First-principles data

Calculations on MgCd4STe4 in I-4m2 with r2SCAN meta-GGA yield a stiffness matrix element C13 of 37.33 GPa, a stiffness matrix element C33 of 52.36 GPa, a stiffness matrix element C44 of 19.90 GPa, a ν (Hill average) of 0.350, a longitudinal sound speed in the polycrystalline material of 3.481 km/s and a polycrystalline shear wave velocity of 1.671 km/s.
With GGA-PBEsol, we obtain for SnMgBr₆ in P312, #149 a stiffness matrix element C13 of 20.14 GPa, a stiffness matrix element C33 of 55.03 GPa, a stiffness matrix element C44 of 15.47 GPa, a ν (Hill average) of 0.287, a longitudinal sound speed in the polycrystalline material of 3.297 km/s and a polycrystalline shear wave velocity of 1.802 km/s.
With r2SCAN meta-GGA, we obtain for Au₂Cs₃I in P4/mmm, #123 a stiffness matrix element C13 of 7.93 GPa, a stiffness matrix element C33 of 22.48 GPa, a stiffness matrix element C44 of 7.98 GPa, a ν (Hill average) of 0.247, a longitudinal sound speed in the polycrystalline material of 1.993 km/s and a polycrystalline shear wave velocity of 1.154 km/s.
Calculations on CdNa₂STe in P3m1, #156 with BEEF-vdW yield a stiffness matrix element C13 of 14.72 GPa, a stiffness matrix element C33 of 34.45 GPa, a stiffness matrix element C44 of 13.67 GPa, a ν (Hill average) of 0.289, a longitudinal sound speed in the polycrystalline material of 3.352 km/s and a polycrystalline shear wave velocity of 1.827 km/s.
With GGA-PBEsol, we obtain for Li3AgCl4 in R3m a stiffness matrix element C13 of 21.56 GPa, a stiffness matrix element C33 of 45.60 GPa, a stiffness matrix element C44 of 5.28 GPa, a ν (Hill average) of 0.397, a longitudinal sound speed in the polycrystalline material of 3.617 km/s and a polycrystalline shear wave velocity of 1.496 km/s.
With r2SCAN meta-GGA, we obtain for Ba5Se4Te in I4/m a stiffness matrix element C13 of 13.52 GPa, a stiffness matrix element C33 of 84.93 GPa, a stiffness matrix element C44 of 15.26 GPa, a ν (Hill average) of 0.257, a longitudinal sound speed in the polycrystalline material of 3.665 km/s and a polycrystalline shear wave velocity of 2.097 km/s.
With HSE06 hybrid DFT, we obtain for SnFe₅ in P4/mmm, #123 a stiffness matrix element C13 of 68.24 GPa, a stiffness matrix element C33 of 166.0 GPa, a stiffness matrix element C44 of 51.37 GPa, a largest local spin magnetic moment μ_spin of 3.188 μ_B and a ν (Hill average) of 0.289.
With GGA-PBEsol, we obtain for GaAl4As4Sb in I-4m2 a stiffness matrix element C13 of 50.12 GPa, a stiffness matrix element C33 of 100.3 GPa, a stiffness matrix element C44 of 47.04 GPa, a ν (Hill average) of 0.267, a theoretical Vickers hardness (H_v, empirical model) of 5.591 GPa and a longitudinal sound speed in the polycrystalline material of 5.310 km/s.
With GGA-PBEsol, we obtain for Ni₃Co in I4/mmm, #139 a stiffness matrix element C13 of 183.9 GPa, a stiffness matrix element C33 of 329.4 GPa, a stiffness matrix element C44 of 159.2 GPa, a largest local spin magnetic moment μ_spin of 1.728 μ_B, a ν (Hill average) of 0.286 and a longitudinal sound speed in the polycrystalline material of 6.422 km/s. Experiment gives Ni3Co (alloy, Fm-3m) an ordered moment of 1.9 μB (for Co, neutron diffuse scattering).
Calculations on VRuCo2 in P4/mmm with r2SCAN meta-GGA yield a stiffness matrix element C13 of 202.8 GPa, a stiffness matrix element C33 of 427.2 GPa, a stiffness matrix element C44 of 201.0 GPa, a ν (Hill average) of 0.276, a longitudinal sound speed in the polycrystalline material of 7.022 km/s and a polycrystalline shear wave velocity of 3.908 km/s.
With r2SCAN meta-GGA, we obtain for ZnCd₃S₂Te₂ in P3m1, #156 a stiffness matrix element C13 of 34.46 GPa, a stiffness matrix element C33 of 92.28 GPa, a stiffness matrix element C44 of 13.31 GPa, a ν (Hill average) of 0.349, a longitudinal sound speed in the polycrystalline material of 3.748 km/s and a polycrystalline shear wave velocity of 1.805 km/s.
Calculations on Fe₃PuB₂ in P6/mmm, #191 with GGA-PBEsol (remark: doubtful) yield a stiffness matrix element C13 of 162.9 GPa, a stiffness matrix element C33 of 368.1 GPa, a stiffness matrix element C44 of 147.0 GPa, a largest local spin magnetic moment μ_spin of 4.132 μ_B, a ν (Hill average) of 0.267 and a longitudinal sound speed in the polycrystalline material of 5.874 km/s.